DFT results

Formula; Symmetry; Case; observed; Theory; Remark; Result
Pd3Ge; No. 225; under 15 GPa; -; LDA; -; calculated band-gap energy 0.0 eV
Ga6AlP2As5; No. 160; -; -; GFN1-xTB (tight binding); -; volume 23 Å³ per atom
Cr2SiO4; No. 70; ε_[001] = +3%, uniaxial; -; LDA; -; maximum local spin moment 3.548 μ_B
Hf2Se3Te; No. 156; P3m1 chemical order, 25% hetero-pairs; -; r2SCAN+rVV10; -; DOS within ~0.4 eV of E_F 0.143 states/eV per atom
LiBiCl4; -; 2D slab; -; HSE06@PBE; -; calculated E_g^dir 4.134 eV
cotunnite-type MgH2; -; -; -; PBEsol; -; static k value 23
FeNi2; No. 63; -; FeNi2 (alloy, Fm-3m): saturation moment per atom = 1.444 μB (2 K, SQUID); LAK; -; magnetization M 1.5 μ_B/atom
Hg4CdSeTe4; No. 160; -; -; Stillinger-Weber (force field); -; bulk modulus B 44 GPa
Pb2MgH6; No. 139; -; -; rev-vdW-DF2; doubtful: it relaxed to a cell whose proportions differ from the given one's by over 8%; D(E_F) 0.099 states/eV per atom
Mo2Ru2CN3; No. 156; under 4 GPa; -; r2SCAN; -; volume 10 Å³ per atom
NaFeTi2F11; No. 12; -; -; PBE+U; -; heat of formation -3.4 eV atom⁻¹
Zr3Ge3N8; No. 146; -; -; r2SCAN; doubtful; directionally averaged hole effective mass (harmonic mean) 2.124 m₀
TiRuNi2Si8; No. 65; -; -; revPBE; -; DOS within ~0.4 eV of E_F 0.323 states/eV per atom
MgLaLuO4; No. 107; -; -; PBEsol; -; calculated band-gap energy 2.8 eV
KVTe2; No. 160; -; -; PBE; -; calculated band-gap energy 0.0 eV
InTe; P-6m2; -; -; PBEsol+D3(BJ); -; total energy with respect to the C2/m structure 36.88 meV/atom